First-principles data

We ran DFT (r2SCAN) on the (111) surface of β-ZrSi [Cmcm] and found that its adsorption energy of the undissociated H2 molecule with the r²SCAN meta-GGA is -0.35 eV. When a CuPdS2(010) slab [Pmna] is calculated with DFT (r2SCAN), the surface energy γ is 0.63 J/m². When holmium chromite [Pnma] is calculated with r²SCAN+rVV10, the energy separation to the next conduction band at the CBM is 0.03 eV, the smallest energy separation to the next band among states near the valence band maximum is 0.00 eV, the effective hole mass mh* along the direction of smallest mass is 4.19 m₀, the hole effective mass in the heaviest direction is 4.88 m₀, the energy separation between the VBM and the opposite-spin valence band edge is 0.00 eV and the splitting between the top two valence bands at the VBM is 0.00 eV. We ran G0W0 with spin-orbit coupling on BiSc3(BO3)4 [R32] and found that its calculated energy band gap is 5.20 eV. We ran r²SCAN+rVV10, against HSE06's band edges on Ga on Sn's site in SnPOF7 [Pbca] and found that its donor transition level below the conduction band minimum is 6.30 eV, its defect emission peak energy is 1.62 eV and its classical capture barrier is 0.24 eV. When the (20-1) surface of Cu7Ge [P21/m] is calculated with DFT (r2SCAN), the surface energy γ is 1.39 J/m². We ran r²SCAN+rVV10 on TaGeAs [P4/nmm] and found that its K0 is 162 GPa. We ran a learned potential (on structures that it relaxed and DFT didn't) on Cs3LaV2O8 [P-3m1] (ion: Cu, by: interstitial, directions: 1) and found that its MLIP migration barrier of interstitial Cu along the lowest-energy path is 0.958 eV. When the (100) surface plane of kingstonite (Rh3S4) is calculated with DFT (r2SCAN), the surface energy γ is 0.79 J/m². We ran r²SCAN+U on W18O49 [P2/m] and found that its atomic volume is 13.2 A^3/atom. When W18O49 (P2/m) is measured, the volume is 13.13 Å³/atom (diffraction). When the (110) surface of Ta2NbIr [Fm-3m] is calculated with DFT (r2SCAN), the adsorption energy of the undissociated H2O molecule with the r²SCAN meta-GGA is -0.83 eV. We ran DFT (r2SCAN) on CaRu4B4 [P42/n] and found that its atomic volume is 12.3 A^3/atom. We ran r²SCAN+U on Fe7In(PO4)8 [P1] and found that its ρ_calc is 2.77 g/cm³ and its energy above the convex hull of competing phases is 42 meV atom⁻¹. When Er6Ag2In [Immm] is calculated with DFT (r2SCAN), the ρ_calc is 9.17 g/cm³, the energy above the convex hull of competing phases is 40 meV atom⁻¹ and the DOS(EF) is 0.88 per eV per atom. We ran HSE06 with spin-orbit coupling on BiTeS [C2/m] and found that its calculated energy band gap is 0.00 eV. When La23CoAl72 [P-6m2] is calculated with DFT (r2SCAN), the heat of formation is -0.42 eV atom⁻¹. We ran DFT (r2SCAN) on a BaCa2O3(10-12) slab [P-3m1] (remark: with the H2O split) and found that its E_ads(H2O) is -1.77 eV. When interstitial S in BaGe2O5 [Cmce] is calculated with r²SCAN, against HSE06's band edges, the donor transition level below the conduction band minimum is 1.52 eV and the distance of the deepest charge transition level from the closer band edge is 1.68 eV. When niobium subcarbide [P-3m1] is calculated with DFT-PBEsol, the net spin moment is 0.00 μ_B/atom. When MgHg7Zn24S32 [Cm] is calculated with r²SCANh, the calculated SOC-corrected band gap is 2.51 eV, the ρ_calc is 5.00 g/cm³ and the energy above the convex hull of competing phases is 15 meV atom⁻¹. When a strontium digermanide(01-11) slab [P-3m1] is calculated with RPBE, the adsorption energy of atomic hydrogen at the GGA-RPBE level is -0.11 eV. When a Zr2TiN(001) slab [Immm] is calculated with DFT-PBEsol, the electron work function is 3.33 eV. When Ru7IrO16 [Immm] is calculated with DFT (r2SCAN), the max. atomic moment is 0.70 Bohr magnetons, the spontaneous magnetization is 0.03 T, the magnitude of the spin polarization at the Fermi level is 6 % and the energy of the lowest non-ferromagnetic order relative to the ferromagnetic state is -19 meV per magnetic atom. When the (11-1) surface of Ag2TeS3 [Cc] is calculated with r²SCAN+rVV10, the surface energy γ is 0.44 J/m².